First-principles data

When CdCl2 (P-3m1) is calculated with r2SCAN+rVV10, the formation energy is -1.4 eV per atom. Experiment gives CdCl2 (R-3m) a formation enthalpy of -389 kJ/mol (298 K).

When Y6Cu16Al7 (Fm-3m) is calculated with r2SCAN meta-GGA, the formation energy is -0.4 eV per atom.

We ran VASP (PBEsol with hybrid band edges) on WS2 grown in a hydrogen ambient (10^−3.5 bar, 600 °C, anion share 0.3) with Ta at a doping level of 10^19.3 cm⁻³ and given a post-growth anneal at 425 °C (remark: hydrogen from H2 or its compound with the anion, whichever gives it the lower chemical potential) and found that its log10 of the hole concentration in cm⁻³ is 17.93 and its dopant supersaturation is -0.422 eV.

We ran r2SCAN+rVV10 on Cs2PtF4 (P4/mmm) and found that its average volume per atom is 24 Å³ per atom.

We ran r2SCAN+rVV10 on Li2PdF4 (I4/m) and found that its formation energy is -2.4 eV per atom.

When LiMgH3 (R3c) is calculated with r2SCAN meta-GGA, the mass density is 1.22 g/cc, the decomposition energy (negative if stable) is 9 meV/atom and the atomisation energy per atom is 2.40 eV per atom.

When BaLaSi (P4/nmm) is calculated with DFT (PBE), the average volume per atom is 34 Å³ per atom.

We ran r2SCAN meta-GGA on BaSc4Au3Sn (P4/nmm) and found that its mass density is 7.74 g/cc, its decomposition energy (negative if stable) is 10 meV/atom, its atomisation energy per atom is 4.33 eV per atom and its N(EF) is 0.54 per eV per atom.

We ran B3LYP-D3(BJ) on hydrogen-bonded CF3NH2···NH2(SiH3) and found that its Δr(X–H) of the donor is 1.04 pm.

When GdIBrCl (P-1) is calculated with r2SCAN+D4, the E_exfol is 7.5 meV/Å².

When Si doped with 2×10¹⁴ cm⁻³ B under +0.45% strain is calculated with effective-mass theory with HSE06 parameters and dopant level (remark: the next with an even envelope), the next-level splitting is 26.9 meV.

We ran our DFT code (r2SCAN, Freysoldt) on fourfold F beside Ge and Sr in ZrO2 at Δμ(O) = −1.7 eV and found that its thermal ionization energy of the first trapped electron is 0.720 eV and its optical ionization energy of the first trapped electron is 2.24 eV.

We ran VASP (PBEsol with hybrid band edges) on WSe2 with Ta impurities at 10^20.7 cm⁻³, grown at 650 °C under conditions corresponding to 0.6 on a scale from anion-poor (0) to anion-rich (1) and found that its log10 of the hole concentration in cm⁻³ is 20.70, its acceptor ionization energy is 0.158 eV and its dopant supersaturation is 0.158 eV.

We ran our DFT code (r2SCAN) on GaSe with Cd impurities at 10^16.3 cm⁻³, grown at 575 °C under conditions corresponding to 0.7 on a scale from anion-poor (0) to anion-rich (1) (remark: an upper limit) and found that its compensating charge density (log10 of the value in cm⁻³) is 12.

When Th(100) (Im-3m) is calculated with r2SCAN meta-GGA, the γ_surf is 1.1 J/m^2.

We ran r2SCAN meta-GGA on double perovskite Ba2ScSbO6 and found that its calculated band gap is 4.2 eV. Experimentally, it has a band gap of 4.2 eV (powder, diffuse reflectance).

When AuBe5-type ZrNi5 (F-43m) is calculated with r2SCAN meta-GGA, the net magnetization is 0.3 μB/atom.

We ran r2SCAN+rVV10 on TiTaS4 (Cm) (remark: the magnetic order is undecided) and found that its site magnetic moment (max.) is 0.31 μ_B, its magnetisation μ0M is 0.10 T, its unsigned degree of spin polarisation at EF is 99 % and its E(lowest non-FM order) − E(FM) is 0.0 meV per magnetic atom.

When F/Si2/H (strain +2.1%, 2.5E13 holes/cm²) is calculated with VASP (PBE, rigid bands), the Stark shift of the band gap is 21 meV.

We ran VASP (PBEsol) on MoS2 with Ta impurities at 10^20.7 cm⁻³, grown at 1100 °C under conditions corresponding to 0.8 on a scale from anion-poor (0) to anion-rich (1) (remark: in holes, at the solubility limit) and found that its log10 doping limit (cm⁻³) is 21.03.

When LiGdO2 (P21/m) is calculated with r2SCAN meta-GGA, the mass density is 5.85 g/cc and the atomisation energy per atom is 5.83 eV per atom.

We ran r2SCAN meta-GGA on Si: silicon with 1 In and 2 Si added, in charge state +2, structure 366eca and found that its ΔE vs. initial structure is -1.40 eV.

We ran HSE06 hybrid DFT on GaTi2VO8 (Cmcm) and found that its calculated min. direct gap is 3.08 eV.

When Sr2HfCo4Si4 (I4/mmm) is calculated with r2SCAN meta-GGA, the mass density is 5.85 g/cc, the decomposition energy (negative if stable) is 17 meV/atom, the atomisation energy per atom is 4.85 eV per atom and the N(EF) is 0.41 per eV per atom.

We ran RPBE on NaLi2Au(111) (Fm-3m) and found that its RPBE energy barrier for dissociative chemisorption of NH3(g) is 1.06 eV, its dissociation barrier of adsorbed NH3 (RPBE) is 1.41 eV, its RPBE transition-state energy for NH3 dissociation is 1.06 eV, its RPBE E_ads(NH3, molecular) is -0.35 eV and its dissociative chemisorption energy of NH3 with fragments on neighbouring sites at the RPBE level is 0.15 eV.

When the (0001) surface of TlScS2 (P63/mmc) (against: TiO2) is calculated with band alignment (HSE06, as a correction to r2SCAN+rVV10), the HSE06 conduction band offset at the most stable surface relative to rutile TiO2 is 2.47 eV, the HSE06 valence band offset Ev(rutile TiO2) − Ev(material) is -4.42 eV and the HSE06 barrier height min(Φe, Φh) from TiO2 (rutile) is -4.42 eV.

We ran r2SCAN meta-GGA on BaMgSiO4 (P63) and found that its net magnetization is 0.0 μB/atom.

We ran r2SCAN meta-GGA on LaCuOS (P4/nmm) and found that its average volume per atom is 17 Å³ per atom. Experiment gives it a volume of 17.00 Å³/atom (diffraction).

When sodium-doped CuGaSe2 containing 27 mol% CuGaS2, with a dopant concentration of 10^18 cm⁻³, grown at 575 °C with anion and copper shares of 0.9 and 0.9 respectively is calculated with VASP (PBEsol), the dopant supersaturation is -0.0946 eV.

When Th4Rh6Pd7 (Im-3m) is calculated with r2SCAN meta-GGA, the net magnetization is 0.0 μB/atom.

When MgI (P-3m1) is calculated with r2SCAN+rVV10, the formation energy is -0.7 eV per atom.

We ran HSE06 hybrid DFT on SrBr2 (Pnma) and found that its calculated band gap is 5.6 eV.